crystal	symmetry	case	method	remark	result	measured
AgCrSe2	R3m, rhombohedral	-1.5% (11-20) biaxial strain	PET-OMat-S (machine-learned potential)	-	strain-induced change in total energy 3.546 meV atom⁻¹; average in-plane stress (tensile positive) -1.785 GPa	-
Pb2MgSeTe2	P-3m1	-	PET-OMat-S (machine-learned potential)	-	Hill-averaged shear modulus GH 21.27 GPa; VRH-averaged elastic modulus E 54.68 GPa; C11 67.02 GPa; C12 26.23 GPa; C13 32.83 GPa; C33 63.88 GPa	-
Ti4C3N	R-3m, rhombohedral	+0.75% (0001) biaxial strain	GGA-PBE	-	computed energy gap 0.00 eV	-
cubic SrTiO3	-	+1.6% [111] uniaxial strain	GGA-PBEsol	-	computed energy gap 1.76 eV	unstrained SrTiO3 (Pm-3m): band gap 3.2 eV (298 K)
BiSbS3	C2/m	-	TPSS	-	electron band mass 0.21 m_e	-
PbBr2	Cmce, orthorhombic	+1% (001) biaxial strain	DFT-LDA	-	strain-induced change in total energy 0.660 meV atom⁻¹; average in-plane stress (tensile positive) 0.317 GPa	-
CuPt-ordered Ga2AsSb	R3m	-3% uniaxial strain along [1-100]	MACE-MPA-0 (machine-learned potential)	-	strain-induced change in total energy 5.213 meV atom⁻¹; uniaxial tensile stress (negative in compression) -2.056 GPa	-
Zn4GeSiO8	I-4, tetragonal	-	r2SCAN meta-GGA	-	electron band mass 0.31 m_e	-
cubic Heusler Ni2MnGa	-	-	GGA-PBE	-	magnetic moment per atom 1.02 μ_B/atom	saturation moment per atom 1 μB (bulk samples)
InAlAsSb	R3m, rhombohedral	-	GGA-PBEsol	without LO-TO splitting	highest phonon wavenumber at q = 0 (without LO–TO splitting) 344 cm⁻¹	-
Pb3Zn2SeTe4	C2/m, monoclinic	-	HSE03	-	computed minimum direct band gap 0.749 eV	-
Ca4PBiO	I4mm, tetragonal	-	r2SCAN meta-GGA	-	heat of formation -1.81 eV/atom	-
Na4Li2MnO4	P42/nmc, tetragonal	-	r2SCAN meta-GGA	-	largest atomic spin magnetic moment 4.420 μ_B	-
B3PAsSb	P3m1, trigonal	-	GGA-PBE	-	hole eff. mass (directional harmonic avg.) 0.268 m_e; Hill-averaged shear modulus GH 112.8 GPa; VRH-averaged elastic modulus E 258.6 GPa; C11 278.8 GPa; C12 47.10 GPa	-
fcc Ir	-	-	r2SCAN meta-GGA	-	DOS within ~0.2 eV of EF 0.843 states/eV per atom; mean carrier speed at the Fermi energy 8.437 10⁵ m/s	-
W4MoCAs4	P3m1, trigonal	-1.5% (11-20) biaxial strain	GGA-PBEsol	-	mean atomic volume 14.4 Å³/atom	-
Pb3CdSe4	C2/m, monoclinic	(100) biaxial strain, ε∥ = +3%, ε⊥ = 0	GGA-PBEsol	-	computed energy gap 0.67 eV	-
HfFeGe	P-62m	-3% biaxial strain in the (10-10) plane	GGA-PBEsol	-	DOS within ~0.2 eV of EF 0.560 states/eV per atom; average in-plane stress (tensile positive) -10.33 GPa	-
GaN	P-6m2, hexagonal	-	GGA-PBEsol	-	mean atomic volume 10.0 Å³/atom	GaN (P63mc): volume 11.52 Å³/atom (diffraction)
CuZr2	C2/m, monoclinic	-2.4% (010) biaxial strain	EAM (force field)	-	strain-induced change in total energy 7.709 meV atom⁻¹; average in-plane stress (tensile positive) -2.215 GPa	-
NbFeP	F-43m, cubic	-	r2SCAN+rVV10	-	computed minimum direct band gap 1.480 eV	-
Ge3SiO8	Cmmm	+1.5% biaxial strain in the (100) plane	GGA-PBE	-	maximum distance from O to its first-shell neighbors 1.986 angstrom; relative change in the (100) interplanar spacing -0.478 %	-
cubic ZnTe	-	+1.5% (001) biaxial strain	SCAN	-	computed energy gap 1.51 eV	unstrained ZnTe (cubic, F-43m): band gap 2.26 eV (300 K)
Lu2CoAl8	P4/mmm	+2.25% shear strain between [100] and [001]	GGA-PBE	-	computed energy gap 0.00 eV	-
Zn3S2Se	P3m1, trigonal	-1.2% (11-20) biaxial strain	GGA-PBE	-	mean atomic volume 21.0 Å³/atom	-
Y2In3N5	I4/mmm, tetragonal	-	GGA-PBEsol	without LO-TO splitting	highest phonon wavenumber at q = 0 (without LO–TO splitting) 590 cm⁻¹	-
MgCdCo4O8	F-43m, cubic	-1.5% (110) biaxial strain	CHGNet 0.3.0 (machine-learned potential)	-	strain-induced change in total energy 1.814 meV atom⁻¹; average in-plane stress (tensile positive) -1.820 GPa	-
TaNb2VO10	Pm, monoclinic	+1.5% [100] uniaxial strain	r2SCAN+D3(BJ)	-	mean atomic volume 11.9 Å³/atom	-
rhombohedral BaTiO3	-	+3% [0001] uniaxial strain	GGA-PBEsol	-	lattice parameter a 5.633 angstrom; c 7.149 angstrom; density 5.914 g cm⁻³; mean nearest-neighbour (NN) spacing 2.057 angstrom; distance from barium to the closest atom in its first coordination shell 2.790 angstrom; maximum distance from Ba to its first-shell neighbors 2.983 angstrom	unstrained BaTiO3 (R3m): a = 5.655, c = 6.953 Å (diffraction); unstrained BaTiO3 (tetragonal, P4mm): density 6000 kg/m³
AlB3As4	Imm2	-	PBE+D3(BJ)	-	heat of formation 0.56 eV/atom	-
Mn3TeO6	R-3	-2.25% biaxial strain in the (11-20) plane	mBJ	not the ground state	largest atomic spin magnetic moment 4.552 μ_B	-
O3-NaScO2	R-3m	+3% biaxial strain in the (0001) plane	GGA-PBEsol	-	lattice parameter a 3.245 angstrom; c 16.00 angstrom; density 3.412 g cm⁻³; mean nearest-neighbour (NN) spacing 2.234 angstrom; distance from oxygen to the closest atom in its first coordination shell 2.158 angstrom; maximum distance from O to its first-shell neighbors 2.158 angstrom	unstrained NaScO2 (R-3m): a = 3.166, c = 16.27 Å (diffraction)